At the DFT (PBE) level, AgSn2 in I4/mmm shows a density of states within about 0.2 eV of the Fermi level of 0.404 states/eV per atom and a mean Fermi velocity of 9.555 10⁵ m/s.
According to SevenNet-l3i5 (machine-learned potential), MnCoNiGe in F-43m has a lowest optical phonon at the zone centre (negative if imaginary) of 84.03 cm⁻¹.
According to DFT (PBEsol), fluorite-type CoSi2 in Fm-3m, cubic (-2.25% biaxial strain in the (110) plane) (remark: without LO-TO splitting) has a highest zone-center phonon of 381 cm⁻¹.
According to DFT (PBE), Ti2Nb2Co5Ni in P4/mmm (+1.5% uniaxial strain along [110], other dimensions held) has a density of states within about 0.2 eV of the Fermi level of 1.085 states/eV per atom, a spin polarisation near the Fermi level of 14.97 %, a largest spin moment on one atom of 1.155 μB, an energy relative to the unstrained cell of 2.247 meV/atom and a uniaxial stress, positive in tension of 4.105 GPa.
In the lab, unstrained ZnTe (zinc blende, F-43m) shows a highest zone-centre phonon of 177 cm⁻¹ (single crystal, 300 K, off-resonance Raman). At the DFT-LDA level, ZnTe in P6422, hexagonal (+2.25% biaxial strain in the (0001) plane, other dimensions held) (remark: without LO-TO splitting) shows a highest zone-center phonon of 190 cm⁻¹.
At the DFT-LDA level, Si4GeSn3 in Cm shows a density of states within about 0.2 eV of the Fermi level of 0.105 states/eV per atom, a shear modulus (Hill average) of 38.44 GPa, a Young's modulus (Hill average) of 96.55 GPa, a Poisson's ratio (Hill average) of 0.256, a Vickers hardness (empirical estimate) of 5.804 GPa and a longitudinal speed of sound in a polycrystal of 5.047 km/s.
As measured, FePt (P4/mmm) has a volume of 13.70 Å³/atom (diffraction). At the DFT (PBEsol) level, FePt in R-3m, rhombohedral shows a volume of 13.5 Å³ per atom.
Experiment gives Co2MnGa (Fm-3m) a saturation moment per atom of 1 μB (L21 full Heusler, single crystal, SQUID magnetometry). At the DFT (PBEsol) level, Heusler Co2MnGa shows a magnetic moment of 1.02 μB per atom.